First-principles data

PBEsol gives intermetallic Sc$_{2}$Rh$_{4}$ZnSn in R-3m, rhombohedral an average volume per atom of 15.3 A^3/atom.
MACE-MPA-0 (machine-learned potential) predicts that intermetallic Nb$_{2}$Ni in C2/m, monoclinic has an average volume per atom of 15.7 A^3/atom.
PBEsol predicts that potassium silver gold arsenide (K$_{3}$AgAu$_{2}$As$_{2}$) in C2/m, monoclinic has an average volume per atom of 26.8 A^3/atom.
PBEsol predicts that MoWPd2Pt2 in Pmm2 has an average volume per atom of 14.7 A^3/atom.
r2SCAN gives intermetallic Tl$_{8}$Al in C2/m, monoclinic an average volume per atom of 28.9 A^3/atom.
PET-OMat-S (machine-learned potential) predicts that Ti8Mo4NiRh3 in Pm-3m has an average volume per atom of 15.1 A^3/atom.
SOGGA predicts that hafnium zirconium titanium telluride (HfZrTi$_{2}$Te$_{6}$) in Pm, monoclinic has an average volume per atom of 24.6 A^3/atom.
HSE06 gives intermetallic Hf$_{3}$Zr$_{3}$GaBi$_{2}$ in P-62m, hexagonal an average volume per atom of 22.3 A^3/atom.
vdW-DF-cx gives NaZnCdInS$_{4}$ in Cm, monoclinic an average volume per atom of 24.1 A^3/atom.
r2SCAN predicts that titanium niobium molybdenum silicide (Ti$_{4}$NbMoSi$_{2}$) in Pm, monoclinic has an average volume per atom of 15.4 A^3/atom.
r2SCAN predicts that intermetallic HfCu$_{2}$In in Fm-3m, cubic has an average volume per atom of 16.0 A^3/atom.
PET-MAD-S 1.6 (machine-learned potential) predicts that V8Mo3 in C2/m has an average volume per atom of 14.0 A^3/atom.
PET-MAD-S 1.6 (machine-learned potential) predicts that PbSn2S2Se in Cmc21 has an average volume per atom of 27.8 A^3/atom.
HSE06 predicts that MgCd$_{3}$S$_{2}$Se$_{2}$ in R3m, rhombohedral has an average volume per atom of 26.5 A^3/atom.
SevenNet-0 (machine-learned potential) predicts that intermetallic Hf$_{7}$Ta in Im-3m, cubic has an average volume per atom of 21.5 A^3/atom.
PET-OMat-S (machine-learned potential) predicts that AuAsTe$_{4}$ in C2/m, monoclinic has an average volume per atom of 27.8 A^3/atom.
MACE-MPA-0 (machine-learned potential) gives PbSbO$_{2}$Cl in Cmcm, orthorhombic an average volume per atom of 20.0 A^3/atom. In the lab, it shows a volume of 18.69 Å³/atom (diffraction).
r2SCAN gives intermetallic Ti$_{3}$AuAl$_{2}$ in Cmmm, orthorhombic an average volume per atom of 16.1 A^3/atom.
BEEF-vdW gives intermetallic Mg$_{6}$Pd$_{2}$AlGa in Pmm2, orthorhombic (remark: doubtful: it relaxed to a cell whose proportions differ from the given one's by over 8%) an average volume per atom of 19.5 A^3/atom.
PET-OMAD-S (machine-learned potential) gives Hg$_{3}$SSe$_{2}$ in Cmc2$_{1}$, orthorhombic an average volume per atom of 27.6 A^3/atom.
r2SCAN gives YS$_{2}$ (yttrium disulfide) in C2/m, monoclinic an average volume per atom of 23.0 A^3/atom.
PET-OMat-S (machine-learned potential) gives intermetallic V$_{4}$PdAu$_{3}$Ni$_{16}$ in P-43m, cubic an average volume per atom of 12.2 A^3/atom.
PET-OMAD-S (machine-learned potential) gives barium molybdenum selenide (BaMo$_{3}$Se$_{3}$) in P6$_{3}$/m, hexagonal an average volume per atom of 21.9 A^3/atom.
PBEsol gives Ga$_{2}$Al$_{3}$As$_{2}$Sb$_{3}$ in R3m, rhombohedral an average volume per atom of 26.5 A^3/atom.
SevenNet-l3i5 (machine-learned potential) gives RuPdGeSi in Pmn2$_{1}$, orthorhombic an average volume per atom of 15.1 A^3/atom.
PBEsol gives 2H-SiC in P63mc an average volume per atom of 10.4 A^3/atom. As measured, SiC (P63mc) has a volume of 10.34 Å³/atom (diffraction).
PBEsol predicts that intermetallic IrRh$_{2}$Zn in I4/mmm, tetragonal has an average volume per atom of 13.6 A^3/atom.
HSE06 gives Zr2NbVN4 in P1 an average volume per atom of 10.9 A^3/atom.
PET-OMAD-S (machine-learned potential) predicts that Cd4HgS4Se in R3m has an average volume per atom of 25.5 A^3/atom.
PBEsol predicts that intermetallic ScHfBi in P4/nmm, tetragonal has an average volume per atom of 23.3 A^3/atom.
r2SCAN+D3(BJ) gives magnesium yttrium copper phosphide (MgYCuP$_{2}$) in P3m1, trigonal an average volume per atom of 18.5 A^3/atom.
r2SCAN+D3(BJ) gives zinc mercury sulfide (Zn$_{5}$HgS$_{6}$) in P1, triclinic an average volume per atom of 18.3 A^3/atom.